Computed values

We ran rev-vdW-DF2 on Mo3ReSe8 in Imm2, no. 44 and found that its density of states within about 0.4 eV of the Fermi energy is 0.234 states/eV per atom. When Sn<sub>2</sub>Ni<sub>3</sub>Mn<sub>3</sub> in P4mm is calculated with GGA-PBEsol, the average volume per atom is 13.2 A^3/atom. When GeSi<sub>2</sub>N<sub>4</sub> in Pm (+1.5% uniaxial strain parallel to [100]) is calculated with GGA-PBEsol, the effective mass of electrons is 0.41 m_e. When SnSi5Ge6 in P-4m2 is calculated with revPBE, the computed band-gap energy is 0.39 eV. When a two-dimensional (2D) nanosheet of ScNaI<sub>4</sub> is calculated with RPBE, the ionization potential is 6.23 eV. We ran GGA-PBE on NiMnO<sub>2</sub> in C2/m (remark: doubtful: it includes the strain energy of another functional's geometry) and found that its formation energy is -1.13 eV atom⁻¹. When CoRh2O4 in Fd-3m is calculated with r²SCAN, the computed minimum direct energy gap is 1.013 eV. When a two-dimensional (2D) nanosheet of copper(I) iodide (CuI) (+1.5% in-plane uniaxial strain perpendicular to the shortest lattice vector) is calculated with GFN1-xTB (tight binding), the ΔE vs. the undeformed cell is 0.826 meV atom⁻¹ and the uniaxial stress (tension positive) is 0.353 N/m. When unstrained ZnNdSbO (ZrCuSiAs type, tetragonal, P4/nmm) is measured, a = 4.159, c = 9.454 Å (300 K, X-ray diffraction). We ran LDA on ZnNdSbO in P4/nmm (-0.75% (001) biaxial strain) and found that its unit-cell parameter a is 4.021 Å, its lattice parameter c is 9.406 Å, its D<sub>calc</sub> is 7.585 g cm⁻³, its mean distance to the closest neighbouring atom is 2.481 Å, its shortest bond length from O to its first coordination sphere is 2.291 Å and its maximum first-shell bond length around oxygen is 2.291 Å. When bismuth-IV is calculated with GGA-PBEsol, the density of states within about 0.4 eV of the Fermi energy is 0.546 states/eV per atom. We ran r²SCAN on Sc<sub>2</sub>ZnO<sub>4</sub> in Fd-3m and found that its formation energy is -3.19 eV atom⁻¹. When Al<sub>2</sub>Ti<sub>4</sub>CN in P-3m1 (at a pressure of 5 GPa) is calculated with GGA-PBEsol, the DOS at the Fermi level is 0.478 states/eV per atom. When TiZrHf<sub>2</sub>O<sub>8</sub> in P2/m is calculated with r²SCAN, the average volume per atom is 12.0 A^3/atom. When VMoN2 in P-3m1 (+1% uniaxial strain along [0001]) is calculated with r²SCAN, the average lateral strain is -0.244 %. In experiments on Nb2Se3 (P21/m), the volume is 20.02 Å³/atom (diffraction). When Nb2Se3 in P21/m is calculated with GGA-PBE, the average volume per atom is 20.6 A^3/atom. We ran GGA-PBEsol on SbAlPAs in Pmn21 and found that its average volume per atom is 24.5 A^3/atom. We ran optB88-vdW on CuSn<sub>2</sub>CdO<sub>4</sub> in P4mm (at a pressure of 2 GPa) (remark: doubtful) and found that its density of states within about 0.2 eV of the Fermi energy is 0.207 states/eV per atom. We ran rSCAN on LiHTa<sub>2</sub>O<sub>6</sub> in R3 (remark: doubtful: it includes the strain energy of another functional's geometry) and found that its formation energy is -2.39 eV atom⁻¹. When CuCoSi<sub>2</sub> in Pmn2<sub>1</sub> (-1.5% (100) biaxial strain) is calculated with GGA-PBE (remark: doubtful), the direction-averaged in-plane stress σ<sub>ip</sub> (positive for tension) is -2.103 GPa. We ran LDA on Si4CGe3 in Amm2 (-1% uniaxial strain along [010]) and found that its density of states within about 0.2 eV of the Fermi energy is 0.102 states/eV per atom. We ran GGA-PBE on FeCoPtNi in Pmmm (+5.4% shear strain between [001] and [010]) and found that its density of states within about 0.2 eV of the Fermi energy is 0.698 states/eV per atom, its spin polarisation near the Fermi level is -46.03 % and its highest spin moment of any atom is 2.874 Bohr magnetons. When PbRuBa<sub>2</sub>O<sub>6</sub> in P4/mmm is calculated with GGA-PBEsol, the magnetic moment is 0.28 μB per atom. When NiCo<sub>3</sub>Fe<sub>4</sub> in P4/mmm is calculated with LAK, the density of states within about 0.2 eV of the Fermi energy is 0.677 states/eV per atom, the spin polarisation near the Fermi level is -60.86 % and the highest spin moment of any atom is 3.144 Bohr magnetons. When beta-NiZn in Pm-3m is calculated with r²SCAN, the density of states within about 0.2 eV of the Fermi energy is 0.571 states/eV per atom and the average Fermi velocity is 4.779 10⁵ m/s. We ran GGA-PBEsol on Li<sub>3</sub>InO<sub>2</sub> in Cmme and found that its density of states within about 0.4 eV of the Fermi energy is 0.157 states/eV per atom. We ran LDA on NbTaTe<sub>5</sub> in Pm (remark: doubtful: it includes the strain energy of another functional's geometry) and found that its formation energy is 0.04 eV atom⁻¹. We ran GGA-PBEsol on InAgPBr in P2/m (at a pressure of 3 GPa) and found that its average volume per atom is 20.8 A^3/atom. We ran SCAN on Ru<sub>4</sub>NbTa<sub>2</sub>Ti in Cmmm (at a pressure of 16 GPa) and found that its density of states within about 0.2 eV of the Fermi energy is 0.790 states/eV per atom. We ran GGA-PBEsol on Pt<sub>2</sub>Ti<sub>2</sub>SiGe in P-4m2 (ε = -3.6% along [100], all other strain components zero) (remark: without LO-TO splitting) and found that its highest Γ-point phonon frequency is 355 cm^-1. We ran PBE+D3(BJ) on Sb<sub>2</sub>ClBr<sub>5</sub> in Amm2 and found that its formation energy is -0.81 eV atom⁻¹. We ran PBE0@PBE on MoWO<sub>6</sub> in Pm and found that its computed minimum direct energy gap is 4.566 eV. When In2GaAlO6 in P-6m2 (-1.5% biaxial strain in the (0001) plane) is calculated with GGA-PBE, the wavenumber of the lowest-lying optical phonon at the Brillouin zone centre (negative if imaginary) is 84.41 cm^-1, the direction-averaged optical dielectric constant is 4.222, the static refractive index n(0) averaged over directions is 2.055 and the birefringence Δn (n<sub>e</sub> − n<sub>o</sub>) is -0.012.